DFT results

formula & symmetry & system & experiment & method & remark & result \\
\hline
Na2HgMnCl6 & No. 146 & ferromagnetic & - & M08-SO & - & maximum spin magnetic moment on a single atom 4.593 μ_B \\
RaMoF6 & No. 166 & - & - & PBEsol+SOC & - & maximum spin magnetic moment on a single atom 1.665 μ_B; highest atom-resolved orbital moment mL in absolute value 0.405 μ_B \\
CaV3O6 & No. 160 & - & - & r²SCAN & - & maximum spin magnetic moment on a single atom 1.630 μ_B \\
FeBr3 & R-3 & at 1 GPa & FeBr3 (R-3) at ambient pressure: ordered moment = 4.9 μB (single crystal, for Fe, 4.8 K, single-crystal neutron diffraction) & r2SCAN+rVV10 & - & maximum spin magnetic moment on a single atom 3.935 μ_B \\
FeCuO3 & No. 148 & - & - & rev-vdW-DF2 & - & maximum spin magnetic moment on a single atom 1.706 μ_B \\
CdMnTe2 & No. 8 & - & - & HSE & - & maximum spin magnetic moment on a single atom 4.486 μ_B \\
Y5Mo2O12 & No. 12 & under uniaxial strain of +3% in the [100] direction, other dimensions fixed & - & r²SCAN & - & maximum spin magnetic moment on a single atom 0.341 μ_B; total energy per atom referenced to zero strain 10.28 meV per atom; uniaxial stress σ (positive in tension) 8.527 GPa \\
Mn4HgS4Te & No. 8 & - & - & r²SCAN & - & maximum spin magnetic moment on a single atom 4.473 μ_B \\
Eu4Sn3S2Te5 & No. 8 & - & - & GGA-PBEsol & - & maximum spin magnetic moment on a single atom 6.607 μ_B \\
MgCoZn4O6 & No. 143 & - & - & r²SCAN & - & maximum spin magnetic moment on a single atom 2.601 μ_B \\
NaFeO6I & No. 149 & pressure: 5 GPa & - & rMGGAC & - & maximum spin magnetic moment on a single atom 1.790 μ_B; median optical transition energy E_med 5.258 eV \\
Co4P6N12S & No. 217 & - & - & TASK & not the ground state & maximum spin magnetic moment on a single atom 2.575 μ_B \\